Simulation summary

KYIn2Cl6 in R3 was studied in r²SCAN, where its cell volume per atom equals 33 Å3/atom.
Within r²SCAN, Sc2AlGaN4 in C2/m (+2.4% biaxial strain in the (001) plane) is found to have a cell volume per atom of 10 Å3/atom.
Within r2SCAN+rVV10, Cd3ZnSe2Te2 in Amm2 is found to have a cell volume per atom of 30 Å3/atom.
Within GGA-PBEsol, Cd2Hg3STe4 in Cm (-2.4% uniaxial strain along [010]) is found to have a cell volume per atom of 32 Å3/atom.
GaAl4N2As3 in I-4m2 was studied in HSE, where its cell volume per atom equals 17 Å3/atom.
LiTaPtCd in F-43m was studied in r²SCAN, where its cell volume per atom equals 16 Å3/atom.
Within PET-OMAD-S (machine-learned potential), Al2H5F in C2 is found to have a cell volume per atom of 9 Å3/atom.
CsKZrF6 in P312 was studied in BEEF-vdW, where its cell volume per atom equals 24 Å3/atom.
Within MACE-MPA-0 (machine-learned potential), ordered Mg0.125Zn0.875O in P3m1 (-1.5% biaxial strain in the (0001) plane) is found to have a cell volume per atom of 12 Å3/atom.
Mg2Cd2ZnTe5 in R3m was studied in PET-OMat-S (machine-learned potential), where its cell volume per atom equals 34 Å3/atom.
CrFeB8 in P2/m was studied in GGA-PBEsol, where its cell volume per atom equals 7 Å3/atom.
Measurements on ZnP2 (P41212) find a volume of 19.99 Å³/atom (diffraction). Within DFT-LDA, ZnP2 in I4122 is found to have a cell volume per atom of 18 Å3/atom.